Simulation summary

| Formula | Symmetry | Method | Remark | ω_max(Γ) [cm-1] | experiment |
|---|---|---|---|---|---|
| CO2 | P42/mnm | MACE-MPA-0+D3(BJ) (machine-learned potential) | doubtful: it relaxed to a cell whose proportions differ from the given one's by over 8%; without LO-TO splitting | 2330 | CO2 (alpha-CO2 (cubic), Pa-3): highest zone-centre phonon = 2344 cm⁻¹ (film, 65 K, infrared transmission spectroscopy) |
| Li3PSe4 (lithium tetraselenophosphate) | I-42m, No. 121 | vdW-DF3-opt1 | without LO-TO splitting | 418 | - |
| Al2 Co1 Ga1 | Cmcm, No. 63 | DFT-HSE06 | without LO-TO splitting | 406 | - |
| Al2GaP2As | I4mm | MACE-MPA-0 (machine-learned potential) | without LO-TO splitting | 270 | - |
| Cd2 Pb1 | Fm-3m, No. 225 | PET-OMat-S (machine-learned potential) | without LO-TO splitting | 60 | - |
| VRuIrSi3 | Pmm2 | MACE-MPA-0 (machine-learned potential) | without LO-TO splitting | 327 | - |
| TiPt3S3Se5 | P3m1 | r2SCAN+D3(BJ) | without LO-TO splitting | 330 | - |
| Mg1 Pd2 Zr1 | P4/mmm, No. 123 | DFT-PBEsol | without LO-TO splitting | 265 | - |